{"compound": "Ta₂O₅", "space_group": "I4/mmm, tetragonal", "system": "at 5 GPa", "method": "PBE", "lattice constant a [Å]": 5.267, "lattice constant c [Å]": 9.393, "density [g/cm³]": 5.631, "mean distance to the nearest neighbour [Å]": 1.901, "lab value": "Ta2O5 (rhombic) at ambient pressure: density 8.2 g/cm³"}
{"compound": "Al2CTe", "space_group": "R3m", "system": "+1.5% shear strain between [1-100] and [0001]", "method": "rev-vdW-DF2", "remark": "without LO-TO splitting", "top optical phonon [cm⁻¹]": 677}
{"compound": "MgSnO2", "space_group": "P4mm", "method": "PBE+rVV10L", "computed band gap [eV]": 1.55}
{"compound": "SrC₂-I", "method": "r2SCAN", "remark": "without LO-TO splitting", "top optical phonon [cm⁻¹]": 1907, "lab value": "highest zone-centre phonon 1850 cm⁻¹ (powder)"}
{"compound": "WZrS₄", "system": "freestanding sheet, +1% uniaxial strain in its plane, at right angles to a shortest lattice vector, other dimensions held", "method": "PBE", "work function [eV]": 6.06}
{"compound": "lonsdaleite (C)", "space_group": "P63/mmc", "method": "PBEsol", "computed smallest direct gap [eV]": 4.914, "lab value": "C (Fd-3m): smallest direct gap 7.06 eV (extrapolated to 0 K, by spectroscopic ellipsometry, on type IIa diamond, or 7.14 eV by another analysis of the spectra)"}
{"compound": "Cd6S3Se2Te", "space_group": "P4/mmm", "method": "WC", "remark": "doubtful", "density of states within about 0.4 eV of the Fermi level [states/eV per atom]": 0.173}
{"compound": "YAlGa₂N₄", "space_group": "I4̄, tetragonal", "system": "+1.6% uniaxial strain along [001]", "method": "mBJ", "mean electron mass [electron masses]": 0.32}
{"compound": "Sn₃SSe₂", "space_group": "Immm, orthorhombic", "system": "on the lattice of Pb3SSe2", "method": "PBEsol", "mean distance to the nearest neighbour [Å]": 2.986, "mean distance from the Sn site to its 6 nearest neighbours [Å]": 3.015}
{"compound": "SnSi2O6", "space_group": "C222", "method": "HSE06@PBE", "computed band gap [eV]": 5.15}
{"compound": "Pb₂TiRuO₆", "space_group": "Pmm2, orthorhombic", "system": "+0.8% biaxial strain in the (001) plane", "method": "r2SCAN", "largest spin moment on one atom [μB]": 1.082}
{"compound": "hexagonal WC", "space_group": "P6̄m2, hexagonal", "method": "LDA", "lowest optical phonon at the zone centre (negative if imaginary) [cm⁻¹]": 600.1}
{"compound": "Na3Fe2F7", "space_group": "I4/mmm", "method": "PBE+U", "energy of formation [eV per atom]": -2.73}
{"compound": "Pb2ZnS3", "space_group": "P-3m1", "method": "LDA", "energy of formation [eV per atom]": -0.61}
{"compound": "8H-SiC", "space_group": "P63mc", "system": "+2% biaxial strain in the (0001) plane, other dimensions held", "method": "HSE06@PBE", "computed band gap [eV]": 2.61, "lab value": "unstrained SiC (8H, P63mc): band gap 2.86 eV (indirect, exciton gap)"}
{"compound": "SnGe₂N₄", "space_group": "Imma, orthorhombic", "method": "LDA", "hole mass (harmonic mean over directions) [m_e]": 0.737}